Co₃NiSi₈ (C2/m), -1.2% uniaxial strain along [001] | PBE | atomic volume 12.9 A^3/atom
Fe₄Ni (C2/m), +3% biaxial strain in the (100) plane | PBE | atomic volume 11.8 A^3/atom
TiMo₃N₂ (Imm2), -1% biaxial strain in the (001) plane | LDA | atomic volume 11.4 A^3/atom
Li₂Br₃ (R3̄c) | PET-OMat-S (machine-learned potential) | atomic volume 24.1 A^3/atom
Ga₃AlAs₃Sb (P3m1), -2.4% biaxial strain in the (10-10) plane | PET-OMat-S (machine-learned potential) | atomic volume 24.6 A^3/atom
AuGaSeTe (P4/mmm) | PBEsol | atomic volume 22.1 A^3/atom
Li₇NbO₆ (R3) | PBEsol | atomic volume 9.1 A^3/atom
As₂SeTe₂ (R3m) | PET-OMAD-S+D3(BJ) (machine-learned potential) | atomic volume 23.9 A^3/atom
SnSi₃ (P3m1), -1.6% biaxial strain in the (0001) plane | PW91 | atomic volume 23.7 A^3/atom
Pb₂TiRuO₆ (P4/mmm) | PBE | atomic volume 12.5 A^3/atom
NbTiSi₂ (Cmmm) | PBE | atomic volume 15.3 A^3/atom
Cs₃LuBr₆ (Fm3̄m) | PBEsol | atomic volume 44.0 A^3/atom
Sr2Hg4CdIn (R-3m), -0.8% uniaxial strain along [1-100] | vdW-DF-cx | atomic volume 24.7 A^3/atom
SbBN₂ (Pmmn), at 1.5 GPa | rev-vdW-DF2 | atomic volume 11.4 A^3/atom
RuCo₂Si₆ (P3̄m1), -1.5% uniaxial strain along [0001] | PBEsol | atomic volume 13.2 A^3/atom
CuCoSe₂ (P3m1) | PBE (remark: not the ground state) | atomic volume 20.0 A^3/atom
Ni₂Al₅ (R3̄m), +1.6% biaxial strain in the (0001) plane | EAM (force field) | atomic volume 14.1 A^3/atom
elpasolite CLLC (Fm3̄m), at 4 GPa | PBE | atomic volume 27.5 A^3/atom
lead titanate (Pm3̄m), at 5 GPa | r2SCAN | atomic volume 11.8 A^3/atom; vs expt.: PbTiO3 (P4mm) at ambient pressure: volume 12.66 Å³/atom (90 K, diffraction)
iron trigallide (P4₂/mnm) | MACE-MPA-0 (machine-learned potential) | atomic volume 15.8 A^3/atom; vs expt.: volume 16.12 Å³/atom (diffraction)
LiGaSSe (P3m1), +1% biaxial strain in the (0001) plane | LDA | atomic volume 20.2 A^3/atom
Al4AsSb3 (R3m) | PBEsol | atomic volume 27.7 A^3/atom
Mg₄NPCl₂ (I4̄m2) | PET-OMAD-S (machine-learned potential) | atomic volume 16.9 A^3/atom
Sb₂AsPO₈ (C2) | PBE | atomic volume 16.4 A^3/atom
Y2Mn2O7 (Fd-3m), no spin | PBEsol | atomic volume 10.7 A^3/atom; vs expt.: Y2Mn2O7 (Fd-3m): volume 11.03 Å³/atom (diffraction)
body-centered tetragonal tin (I4/mmm) | LDA | atomic volume 25.9 A^3/atom; vs expt.: volume 29.51 Å³/atom (diffraction)
rhombohedral perovskite lanthanum aluminate, -0.8% biaxial strain in the (0001) plane | PET-OMat-S (machine-learned potential) | atomic volume 11.0 A^3/atom; vs expt.: unstrained LaAlO3 (R-3c): volume 11.05 Å³/atom (diffraction)
Cs₂CdS₂O₆ (R3̄m) | PBEsol | atomic volume 17.4 A^3/atom
Li₂Cu₂NCl (Immm) | r2SCAN | atomic volume 16.1 A^3/atom
LiMnAu₂ (Fm3̄m), at 2 GPa | LAK | atomic volume 16.6 A^3/atom
BaCaTi2O6 (P4mm) | PBEsol | atomic volume 12.1 A^3/atom
Hf₃ZrO₈ (P4̄2m) | PBEsol | atomic volume 10.9 A^3/atom